Simulation summary

With revPBE, we obtain for Pd a rigidity modulus μ of the isotropic aggregate of 43.0 GPa, a Young's modulus (isotropic average) of 118 GPa, an aggregate Poisson's ratio of 0.370, an elastic constant C11 of 180 GPa, an elastic constant C12 of 137 GPa and an elastic constant C13 of 137 GPa. In experiments on it, the shear modulus is 48.1 GPa (293 K), the Young's modulus is 113 GPa (polycrystal, 291 K, cast, static or longitudinal vibrations), the Poisson's ratio is 0.39 (296 K, annealed), the C11 is 227.1 GPa (single crystal, 300 K) and the C12 is 177.1 GPa (single crystal, 293 K, ultrasonic).
With RPBE, we obtain for orthoferrite FeSmO₃ (remark: in its own antiferromagnetic order; 4f moments left out) a magnetic moment per atom of 0.0 μB/atom. When FeSmO3 (Pnma) is measured, the saturation moment per atom is 0.0082 μB (orthoferrite, in a saturating field, weak ferromagnetic moment of canted antiferromagnet).
With PBE0, we obtain for RhSb3 in Im-3 a ΔHf of -0.6 eV atom⁻¹. Experimentally, it has a formation enthalpy of -140 kJ/mol (give or take 0.022, by direct synthesis calorimetry).
With vdW-DF-cx, we obtain for Pb in Fm-3m a bulk modulus B0 of 47 GPa. Measurements on it find a bulk modulus of 43 GPa (300 K).
Calculations on skutterudite CoAs₃ with PBE+D3 yield a cell volume per atom of 17 Å³/atom. As measured, it has a volume of 17.26 Å³/atom (diffraction).
Calculations on rhombohedral SbI3 in R-3 with r2SCAN0 yield a calculated bandgap of 3.8 eV. In the lab, SbI3 (R-3) shows a band gap of 2.3 eV.
With HSE, we obtain for PbHfO3 in Pbam an electronic contribution to the dielectric constant of 5.15.
Calculations on tetragonal Fe2B in I4/mcm with HSE yield a cell volume per atom of 10 Å³/atom. In experiments on it, the volume is 9.24 Å³/atom (diffraction).
Calculations on YBCO (Ba2YCu3O7) with BEEF-vdW (remark: without LO-TO splitting) yield a highest phonon wavenumber at q = 0 (without LO–TO splitting) of 542 cm-1.
Calculations on Nb₄Sr₅O₁₅ in P-3c1 with HSE06+D3 yield a cell parameter a of 5.609 Å and a cell parameter along the c axis of 22.671 Å. Experiment gives it a = 5.655 Å (powder X-ray diffraction).
Calculations on NaBrO₃ in P2₁3 with r²SCAN yield a cohesive energy of 2.80 eV atom⁻¹.
Calculations on EuLi₂GeS₄ in I-42m with B3LYP (remark: in its own antiferromagnetic order) yield a magnetic moment per atom of 0.0 μB/atom.
With G0W0 from r2SCAN with spin-orbit coupling, we obtain for 1T-FeI₂ (geometry from r2SCAN+U with rVV10 dispersion) a calculated bandgap of 1.4 eV.
Calculations on Hf₂La₂O₇ pyrochlore with revPBE yield a calculated bandgap of 4.2 eV. When Hf2La2O7 (Fd-3m) is measured, the band gap is 5.6 eV (film, photoconductivity).
Calculations on IrSi₃ in P6₃mc with optB86b-vdW yield a cell parameter a of 4.774 Å and a cell parameter along the c axis of 6.364 Å. In experiments on it, a = 4.35, c = 6.63 Å (hexagonal).
With r2SCANh, we obtain for Sn4As3 in R-3m a cell parameter a of 4.092 Å and a cell parameter along the c axis of 37.050 Å. As measured, Sn4As3 (R-3m) has a = 4.087, c = 36.045 Å (X-ray diffraction).
Calculations on VGdO₄ in I4₁/amd with GGA-PBEsol yield a cell parameter a of 7.187 Å and a cell parameter along the c axis of 6.293 Å. In experiments on it, a = 7.19, c = 6.33 Å (X-ray diffraction).
Calculations on KB₃O₅ in P2₁/c with GGA-PBEsol yield a ΔHf of -2.5 eV atom⁻¹. When K2B6O10 (phase not stated) is measured, the formation enthalpy is -1107.4 kcal/mol (polycrystal, 298 K, solution calorimetry).
Calculations on SrN₆ in Fddd with HSEsol yield a cell parameter a of 6.061 Å, a b lattice parameter of 11.463 Å and a cell parameter along the c axis of 11.724 Å. When it is measured, a = 6.12, b = 11.546, c = 11.826 Å (single crystal, single-crystal X-ray diffraction, on the paper's own axes).
Calculations on α-Ti with r2SCAN+D4 yield an elastic constant C33 of 199 GPa, an elastic constant C44 of 52.3 GPa and an elastic constant C66 of 51.7 GPa. In the lab, it shows a C33 of 189.4 GPa (hcp, single crystal, 73 K), a C44 of 46.7 GPa (hcp, single crystal, 298 K) and a C66 of 35.2 GPa (single crystal).
With GGA-PBE, we obtain for antiperovskite Ni₃MgC a spin magnetic moment of Ni of 0.00 Bohr magnetons.
Calculations on AuRbCl₄ in C2/c (structure relaxed with r2SCAN+rVV10) with PBE0 yield a calculated bandgap of 3.9 eV. Experimentally, it has an optical gap of 2.37 eV (layered ABX4 type, monoclinic, powder absorption spectroscopy).
With PBE0, we obtain for La3CuGeSe7 in P63 a ΔHf of -1.6 eV atom⁻¹.
With optB86b-vdW, we obtain for cubanite (Fe₂CuS₃) in Pnma a calculated Eg^dir of 0.21 eV.